{"compound": "cadmium diarsenide (CdAs2)", "space_group": "I4_122, tetragonal", "system": "biaxial ε∥ = +2%, (001) plane", "method": "PBEsol", "remark": "without LO-TO splitting", "highest phonon wavenumber at q = 0 (without LO–TO splitting) [1/cm]": 251}
{"compound": "orthorhombic zirconium ruthenium phosphide", "system": "+1% axial strain in the [001] direction", "method": "PBEsol", "near-Fermi-level density of states (DOS, window half-width ≈ 0.4 eV) [states/eV per atom]": 0.562, "E(ε) − E(0) [meV/atom]": 1.411, "uniaxial stress (+ tensile, − compressive) [GPa]": 2.861}
{"compound": "6H-carborundum", "space_group": "P6_3mc, hexagonal", "system": "+1.5% axial strain in the [0001] direction", "measured": "unstrained SiC (6-layer polytype, P63mc): volume = 10.36 Å³/atom (diffraction)", "method": "non-SCC DFTB (tight binding)", "volume [A^3/atom]": 11}
{"compound": "Ga2 In3 N6 Y1", "space_group": "P3m1, trigonal", "method": "r²SCAN0", "calculated smallest valence-to-conduction band gap at the same k-point [eV]": 3.004}
{"compound": "Ag2 S4 Si1 Zn1", "space_group": "I-42m, tetragonal", "method": "PBE", "volume [A^3/atom]": 21}
{"compound": "Co1 Mn1 Ni1 Pd1", "space_group": "Pmmm, orthorhombic", "method": "PET-OMat-S (machine-learned potential)", "remark": "without LO-TO splitting", "highest phonon wavenumber at q = 0 (without LO–TO splitting) [1/cm]": 254}
{"compound": "Ga2NP", "space_group": "R3m", "system": "-0.8% uniaxial strain along [0001]", "method": "MACE-MPA-0 (machine-learned potential)", "E(ε) − E(0) [meV/atom]": 0.371, "uniaxial stress (+ tensile, − compressive) [GPa]": -0.965}
{"compound": "Al2 Cu3 Ni3", "space_group": "P-4m2, tetragonal", "method": "PBEsol", "volume [A^3/atom]": 11}
{"compound": "ordered Ta0.5Nb0.5C", "space_group": "P-6m2, hexagonal", "system": "P-6m2 ordering, 62% unlike pairs", "method": "PET-OMAD-S (machine-learned potential)", "formation energy per atom [eV per atom]": -0.3}
{"compound": "Mo1 Nb1 Se2 Te2", "system": "sheet, biaxial in-plane strain ε = +3%", "method": "r²SCAN+rVV10", "remark": "doubtful", "workfunction [eV]": 5.1}
{"compound": "CoAgAl2", "space_group": "P4/mmm", "system": "+1% uniaxial strain along [001]", "method": "PBEsol", "total magnetic moment per atom [μ_B/atom]": 0.1}
{"compound": "Br2 Cl3 F3", "space_group": "Cm, monoclinic", "method": "PET-MAD-S 1.6+D3(BJ) (machine-learned potential)", "formation energy per atom [eV per atom]": -0.5}
{"compound": "L12 TiZn3", "space_group": "Pm-3m, cubic", "measured": "volume = 15.20 Å³/atom (diffraction)", "method": "PBE", "volume [A^3/atom]": 15}
{"compound": "Hf1 N4 Si2", "space_group": "Cc, monoclinic", "method": "HSE06", "calculated E_gap [eV]": 3.0}
{"compound": "Br1 Ga1 S1", "space_group": "Pmmn, orthorhombic", "method": "LDA", "Voigt–Reuss–Hill shear modulus [GPa]": 22.62, "Young's modulus (Voigt–Reuss–Hill average) [GPa]": 54.56, "Poisson's ratio (Hill)": 0.206}
{"compound": "GaAlPSb", "space_group": "Pmm2", "method": "PW91", "remark": "without LO-TO splitting", "highest phonon wavenumber at q = 0 (without LO–TO splitting) [1/cm]": 383}